BiSbSe$_3$ (space group R3m, No. 160), free-standing 2D crystal, 1 layer; r2SCAN+D3(BJ) (remark: doubtful); electron affinity χ: 4.90 eV
Ti3CN2 (space group P-3m1); PBEsol; cell parameter a: 2.996 Å; cell length c: 7.335 Å; mass per unit volume: 5.347 g/cc; mean nearest-neighbor separation: 2.109 Å; closest atom–atom distance: 2.103 Å
indium(III) nitride (space group F$\bar{4}$3m, No. 216), (110) slab, 8.9 Å film; PBE+D4; electron affinity χ: 4.77 eV; vs observed: InN (P63mc): electron affinity = 5.8 eV (approximate value)
InBNP (space group R3m), (11-20) surface, 5.1 Å film; PBEsol; work function: 4.87 eV
Li3GaAlInO6 (space group Cm); MACE-MPA-0 (machine-learned potential); volume: 9.7 A^3/atom
MnFeB8 (space group P2/m), (110) surface, 7.5 Å film; r2SCAN; magnetic moment per atom: 0.13 μ_B/atom
strontium calcium silicide (SrCa$_3$Si$_8$) (space group C222, No. 21); r2SCAN; mass per unit volume: 2.830 g/cc; mean nearest-neighbor separation: 2.573 Å; cell parameter a: 6.112 Å; b: 13.56 Å; cell length c: 6.125 Å; mean nearest-neighbour (NN) distance of strontium for a coordination number of 12: 3.231 Å
ScAl3N4 (space group Pm-3m); PBE; mass per unit volume: 4.024 g/cc; mean nearest-neighbor separation: 2.109 Å; cell parameter a: 4.218 Å; mean nearest-neighbour (NN) distance of scandium for a coordination number of 6: 2.109 Å; mean nearest-neighbour (NN) distance of aluminum for a coordination number of 6: 2.109 Å
MoSeTe (space group Pmn2$_1$, No. 31); r2SCAN+D3(BJ); density of electronic states g(E) within roughly 0.4 eV on either side of the Fermi level: 0.277 states/eV per atom
BiCl$_2$CuS (space group Cmcm, No. 63), Zn-on-Cu substitution, 16.7% Zn; LDA; theoretical widest DOS gap near the Fermi level E$_F$: 0.531 eV; theoretical E$_{LUMO}$ − E$_{HOMO}$: 0.000 eV; vs observed: undoped BiCl2CuS (Cmcm): band gap = 1.44 eV (polycrystal, optical transmission)
iridium dioxide (space group P4$_2$/mnm, No. 136), N-on-O substitution, 1 in 16; PBE; density of electronic states g(E) within roughly 0.4 eV on either side of the Fermi level: 0.443 states/eV per atom
titanium platinum silicide (TiPtSi) (space group I$\bar{4}$m2, No. 119), neutral Pt on the Ti site, under -0.8% of biaxial strain in the (001) plane (on the ordered crystal's own axes), 24-atom cell, from the pure elements; PET-OMat-S (machine-learned potential); E$_{form}$: 3.32 eV